We ran PET-OMat-S (machine-learned potential) on Au4Pt in #166 and found that its volume per atom is 17.4 Å³ per atom.
When C2NbSi in #186 is calculated with DFT (PBEsol), the volume per atom is 12.2 Å³ per atom.
We ran DFT-LDA on Ta3Sn in Pm-3n and found that its ΔEf is -0.08 eV per atom.
When an atomically thin sheet of SeTeW is calculated with HSE06@PBE (remark: doubtful), the VBM depth below vacuum is 5.45 eV.
We ran SevenNet-0 (machine-learned potential) on AlCo4Fe2Zn in #123 (1/1 superlattice) and found that its ΔEf is -0.17 eV per atom.
When GeNiRuSi in #6 is calculated with DFT-LDA (remark: doubtful: it includes the strain energy of another functional's geometry), the ΔEf is -0.45 eV per atom.
When ordered Cs0.5K0.5SnP in #156 (1/1 superlattice) is calculated with DFT (r2SCAN), the density is 4.117 g/cm^3, the mean nearest-neighbour (NN) spacing is 2.883 Å, the lattice constant a is 4.050 Å, the c is 13.38 Å, the K–neighbour distance averaged over the 3 closest atoms is 3.223 Å and the Cs–neighbour distance averaged over the 3 closest atoms is 3.473 Å.
Measurements on AlCo2Ti (Fm-3m) find a saturation moment per atom of 0.1875 μB (5 K, SQUID magnetometry). We ran DFT (r2SCAN) on AlCo2Ti in #123 and found that its magnetic moment is 0.29 μB per atom.
We ran PET-OMat-S (machine-learned potential) on Ti2NiCu in P4/nmm and found that its second-order elastic constant C44 is 80.36 GPa, its highest zone-center phonon frequency of the computed cell is 298.0 cm-1, its ν_VRH is 0.299, its speed of sound (longitudinal, polycrystalline) is 5.835 km s⁻¹, its transverse wave speed cT in a polycrystalline solid is 3.123 km s⁻¹ and its elastic Debye temperature θD is 431.6 K.
When S4SnV in #164 is calculated with r²SCAN+rVV10, the magnetic moment is 0.17 μB per atom.
In experiments on CoPd (phase not stated), the saturation moment per atom is 1.16 μB. We ran DFT (PBEsol) on CoPd in P-6m2 (1 + 1 superlattice) and found that its magnetic moment is 1.11 μB per atom.
We ran DFT (PBE) on hexagonal O3Y2 in #164 and found that its harmonic average of the effective mass of holes over crystal directions is 0.893 mₑ.
When SnHfO4 in Cmmm is calculated with DFT (PBE), the lattice constant a is 6.847 Å, the unit-cell edge length b is 6.897 Å, the c is 3.223 Å, the density is 7.882 g/cm^3, the mean nearest-neighbour (NN) spacing is 2.093 Å and the Sn–neighbour distance averaged over the 6 closest atoms is 2.100 Å.
When an atomically thin sheet of MoSeTe (two monolayers stacked with a 180° twist, selenium above molybdenum) is calculated with DFT-LDA (remark: doubtful), the VBM depth below vacuum is 4.36 eV.
When CoRhRuTa in #47 is calculated with DFT-LDA (remark: doubtful: it includes the strain energy of another functional's geometry), the ΔEf is -0.35 eV per atom.
When Ge2Pd2Sr in #139 is calculated with DFT (PBE), the volume per atom is 20.5 Å³ per atom.